Calculated properties

## Ba3ZrHf2O9 (space group #164)
GGA-PBEsol results
energy of formation: -3.41 eV per atom

## MoPtSe4 (space group #65)
SevenNet-l3i5 (machine-learned potential) results
energy of formation: -0.20 eV per atom

## c-BN
SevenNet-0 (machine-learned potential) results
remark: doubtful: it includes the strain energy of another functional's geometry
energy of formation: -1.25 eV per atom
expt.: formation enthalpy = -266.8 kJ/mol (cubic (c-BN), 298 K, fluorine combustion calorimetry)

## Cd2Zn3S4Se (space group #160)
rev-vdW-DF2 results
energy of formation: -0.78 eV per atom

## In2HfNbSi2 (space group P-3m1)
GGA-PBE results
energy of formation: 0.13 eV per atom

## Au4PbGeP4 (space group #38)
vdW-DF2 results
energy of formation: 0.01 eV per atom

## Hf3PtSi4 (space group #6)
MACE-MPA-0 (machine-learned potential) results
energy of formation: -0.62 eV per atom

## GaScN2 (space group #187)
GGA-PBE results
energy of formation: -0.95 eV per atom

## VMo2N3 (space group P-6m2)
GGA-PBE results
energy of formation: -0.82 eV per atom

## Ni9Al2Ge (space group #164)
GGA-PBEsol results
energy of formation: -0.41 eV per atom

## ScNbN2Br2 (space group #187)
GGA-PBEsol results
energy of formation: -0.90 eV per atom

## Zr2GeSn (space group #156)
PET-MAD-S 1.6 (machine-learned potential) results
energy of formation: 0.01 eV per atom

## Hf2W2C3 (space group #166)
GGA-PBEsol results
remark: doubtful: it includes the strain energy of another functional's geometry
energy of formation: -0.30 eV per atom

## MnGeS2 (space group C2/m)
TPSS results
remark: doubtful: it includes the strain energy of another functional's geometry
energy of formation: -0.40 eV per atom

## NiAgSi4 (space group P4/mmm)
GGA-PBEsol results
energy of formation: 0.00 eV per atom

## LiAgTa2O6 (space group R32)
GGA-PBE results
remark: doubtful: it includes the strain energy of another functional's geometry
energy of formation: -2.29 eV per atom

## RuSi2 (space group I4/mmm)
PET-OMat-S (machine-learned potential) results
energy of formation: -0.20 eV per atom
expt.: RuSi2 (phase not stated): formation enthalpy = -16 kcal/mol (298 K)

## MoTe2 (space group #205)
rev-vdW-DF2 results
energy of formation: 0.12 eV per atom
expt.: MoTe2 (P21/m): formation enthalpy = -84 kJ/mol (powder, 298.15 K, quoted from O'Hare and Hope)

## SnO (space group #186)
LDA results
energy of formation: -0.91 eV per atom
expt.: SnO (romarchite, P4/nmm): formation enthalpy = -285.8 kJ/mol

## Cs2AgGaCl6 (space group #225)
GGA-PBEsol results
energy of formation: -1.44 eV per atom

## CdAs (space group #186)
LAK results
remark: doubtful: it includes the strain energy of another functional's geometry
energy of formation: 0.14 eV per atom

## GaAlNP (space group #160)
GGA-PBE results
energy of formation: -0.38 eV per atom

## Ga4B3Sb7 (space group #160)
GGA-PBEsol results
energy of formation: 0.25 eV per atom

## CaGa2C2 (space group #10)
GGA-PBEsol results
energy of formation: 0.55 eV per atom

## TiWTe8 (space group P422)
r²SCAN results
remark: doubtful: it includes the strain energy of another functional's geometry
energy of formation: -0.21 eV per atom

## LuCoSn (space group #62)
GGA-PBE results
energy of formation: -0.47 eV per atom

## NaBiRu2O6 (space group #99)
revTPSS results
remark: doubtful: it includes the strain energy of another functional's geometry
energy of formation: -1.04 eV per atom

## SrHoMn4O7 (space group Cmc21)
PBE+U results
energy of formation: -2.47 eV per atom

## B2 RuSi
r²SCAN results
energy of formation: -0.64 eV per atom
expt.: RuSi (phase not stated): formation enthalpy = -67 kJ/mol, or -0.347 eV/atom (298 K)

## Sn3CO8 (space group #5)
SevenNet-0+D3(BJ) (machine-learned potential) results
energy of formation: -1.46 eV per atom

## Ru2Co4InAl (space group #166)
SCAN results
remark: doubtful: it includes the strain energy of another functional's geometry
energy of formation: -0.09 eV per atom

## GeSb2SeTe3 (space group #44)
AM05 results
energy of formation: -0.04 eV per atom